Within r2SCAN, the (11-20) surface of PbSnSeTe in R3m (8.8 Å film) is found to have a surface formation energy of 0.2 J m⁻².
The neutral C self-interstitial in TiHfCN in R-3m, No. 166 (32-site supercell, all Δμ = 0 relative to the elemental phases) was studied in PET-OMAD-S (machine-learned potential), where its formation energy E_f equals 4.6 eV.
The (110) surface of cubic BAs in F-43m (10.1 Å film) was studied in HSE06@PBE, where its E_vac − E_CBM equals 4.3 eV.
wurtzite CdS in P63mc was studied in PET-OMat-S (machine-learned potential), where its mean atomic volume equals 26 Å^3/atom. Experiment gives CdS (P63mc) a volume of 25.12 Å³/atom (diffraction).